Within PW91, KMgAs in P4/nmm (-3% (100) biaxial strain) is found to have an E(ε) − E(0) of 10.38 meV/atom and an average in-plane stress (tensile positive) of -2.211 GPa. Within MACE-MPA-0 (machine-learned potential), MnP2FeO6 in R3 (-1% biaxial strain in the (0001) plane) (remark: doubtful: it relaxed to a cell whose proportions differ from the given one's by over 8%) is found to have a volume of 18.7 Å3/atom. Within PBE, PbGeSi₄N₈ in Pm is found to have a lowest optical phonon frequency at Γ (imaginary shown as negative) of 56.45 cm-1, an average ε∞ of 5.565 and a n_avg (long-wavelength limit, mean over directions) of 2.359. Within LDA, CoNi₃Si₈ in Cmmm is found to have an average DOS within approximately ±0.4 eV of the Fermi level of 0.197 states/eV per atom. matlockite-type lanthanum oxide chloride (+3% (001) biaxial strain) was studied in HSE06@PBE, where its calculated min. direct gap equals 6.714 eV. SiO2 in P6222 (+0.5% uniaxial strain along [1-100]) was studied in GLLB-SC (remark: doubtful), where its directionally averaged hole effective mass (harmonic mean) equals 2.984 m_e. Within PBE, ordered Na₀.₂₅Rb₀.₇₅H in Pmmm (ε_[010] = -0.5%, uniaxial) is found to have a longest Rb bond length in the first coordination shell of 3.096 Å and a mean lateral strain ε_lat of 0.084 %. Mg2CdZnO4 in P3m1 was studied in HSE06@PBE, where its calculated band gap Eg equals 2.13 eV. Within PBEsol, ordered W₀.₅Mo₀.₅SSe in P6̄m2 (+3% biaxial strain parallel to (0001), zero out-of-plane strain) (remark: doubtful: the gap is so narrow that the bands may be crossed or inverted) is found to have a calculated min. direct gap of 0.362 eV. In experiments on W0.5Mo0.5SSe (alloy, P63/mmc), the optical gap is 1.74 eV (nanostructure, UV-Vis absorbance). Within HSE06@PBE, forsterite (dimagnesium silicate) in Pnma (ε_[100] = -0.75%, uniaxial) is found to have a calculated band gap Eg of 6.74 eV. In the lab, unstrained Mg2SiO4 (forsterite, Pnma) shows a band gap of 8.8 eV. Within PBE, ordered Si₂.₅Ge₀.₅C₂ in I4̄ (+0.5% (001) biaxial strain) is found to have a lattice strain perpendicular to the (001) planes of -0.330 %. Within PBE, Mg₃SbBi in P3m1 (-1.6% (0001) biaxial strain) is found to have a volume of 27.4 Å3/atom.